compound, space group, system, method, remark, result, lab value
monoclinic Sc2Sr2O5, C2/m, -, SCAN, doubtful: it includes the strain energy of another functional's geometry, ΔEf -3.5 eV/atom, -
triclinic Zn3Ag2CuPd6, P-1, -, GGA-PBEsol, -, N(E) within ~0.4 eV of EF 0.451 states/eV per atom; isotropic shear modulus μ (Hill approximation) 44.96 GPa; E_VRH 123.5 GPa; highest Γ-point phonon frequency of the simulation cell 236.1 cm⁻¹; mixing energy relative to Pd2CuZn and Pd2AgZn in the C2/m structure 5.991 meV/atom; VRH Poisson's ratio 0.373, -
trigonal Ti6N, P-31m, +0.5% biaxial strain parallel to (0001), GGA-PBEsol, without LO-TO splitting, top zone-centre optical mode 573 cm⁻¹, -
orthorhombic MoTa8W3, Immm, -, GGA-PBEsol, -, ΔEf -0.1 eV/atom, -
α-IrV, Cmmm, -, GGA-PBEsol, -, mean atomic volume 13 Å3/atom, volume = 13.67 Å³/atom (diffraction)
cubic InZnSc2, Fm-3m, -, SOGGA, -, N(E) within ~0.2 eV of EF 0.782 states/eV per atom; mean Fermi speed 2.662 10⁵ m/s, -
trigonal CdSrSbH, P3m1, -, LDA, -, effective mass of electrons 0.24 mₑ, -
tetragonal Tl2VF4, I4/mmm, "under biaxial strain of +2.4% in the (001) plane, other dimensions fixed", PET-OMat-S (machine-learned potential), -, lowest optical phonon frequency at Γ (imaginary shown as negative) 15.10 cm⁻¹, -
tetragonal Li2MgSiTe4, I-42m, +2% uniaxial deformation along [100], GGA-PBEsol, without LO-TO splitting, top zone-centre optical mode 378 cm⁻¹, -
orthorhombic Zn5S3Te2, Imm2, -, PET-OMat-S (machine-learned potential), -, mean atomic volume 24 Å3/atom, -
rhombohedral Al5P2As2Sb, R3m, -, GFN1-xTB (tight binding), -, mean atomic volume 22 Å3/atom, -
YPd2Ge2, I4/mmm, -0.5% uniaxial strain along [100], PET-OMat-S (machine-learned potential), -, lowest optical phonon frequency at Γ (imaginary shown as negative) 82.61 cm⁻¹, -
tetragonal ZnNaAsO4, I-4, -2% uniaxial deformation along [100], r²SCAN, doubtful: two programs disagree under PBEsol, shortest bond length from O to its first coordination sphere 1.691 Å; longest O bond length in the first coordination shell 1.693 Å, -
Ca3Y2LuRh6, Cmmm, -, HSE, -, N(E) within ~0.4 eV of EF 0.280 states/eV per atom; highest Γ-point phonon frequency of the simulation cell 246.8 cm⁻¹; mixing energy relative to CaYRh2 and CaLuRh2 in the P4/mmm structure 1.008 meV/atom, -
TlInSeBr6, I-4, -, GGA-PBEsol, -, K0 19 GPa, -
cubic GaNiTa, F-43m, +2% biaxial strain parallel to (001), optB88-vdW, -, lowest optical phonon frequency at Γ (imaginary shown as negative) 176.5 cm⁻¹, -
wurtzite LaN, P63mc, -, rSCAN, -, calculated electronic band gap 1.6 eV, -
Bi2Sn2O7, C2/m, -, HSE, -, calculated minimum direct band gap 2.980 eV; directionally averaged hole effective mass (harmonic mean) 1.568 mₑ, -
monoclinic PbCa2SrTeSe3, Pm, -, PET-MAD-S 1.6 (machine-learned potential), -, ΔEf -1.8 eV/atom, -
tetragonal AlMg2NaTe4, I-42m, -, GGA-PBEsol, -, "elastic stiffness constant C13 28.48 GPa; elastic stiffness constant C33 29.79 GPa; elastic stiffness constant C44 14.35 GPa; VRH Poisson's ratio 0.370; speed of sound (longitudinal, polycrystalline) 3.371 km s⁻¹; transverse acoustic velocity vT in polycrystalline form 1.530 km s⁻¹", -
K4ZnSb2, R-3m, +2% biaxial strain in the (10-10) plane, PET-OMAD-S+D3(BJ) (machine-learned potential), without LO-TO splitting, top zone-centre optical mode 287 cm⁻¹, -
tetragonal AlMnSi, I4/mmm, -, HSE, -, lowest optical phonon frequency at Γ (imaginary shown as negative) 132.3 cm⁻¹, -
LiIBr2, P63/mmc, "+2% uniaxial strain along [1-100], other dimensions held", LDA, -, calculated electronic band gap 0.6 eV, -
monoclinic Rb3Cs5Te4, Pm, -, r²SCAN, -, effective mass of electrons 0.29 mₑ, -